crystal & space group & theory & remark & result & expt. \\
\hline
K2TaRuO6 & #225 & TM & doubtful & volume 12.3 Å³ per atom & - \\
MgCdTe2 & #160 & PET-OMAD-S (machine-learned potential) & - & volume 33.8 Å³ per atom & - \\
Ca3Ru2Au & P4/mmm & DFT-HSE06 & - & density of states within about 0.2 eV of the Fermi level 0.330 states/eV per atom; spin polarisation near the Fermi level 18.20 %; largest spin moment on one atom 1.500 μB & - \\
Sb2Te3 (antimony(III) telluride) & #109 & DFT-PBEsol & without LO-TO splitting & highest zone-center phonon frequency 167 cm⁻¹ & Sb2Te3 (rhombohedral layered tetradymite type, R-3m): highest zone-centre phonon = 165.3 cm⁻¹ (single crystal, 300 K, Raman spectroscopy) \\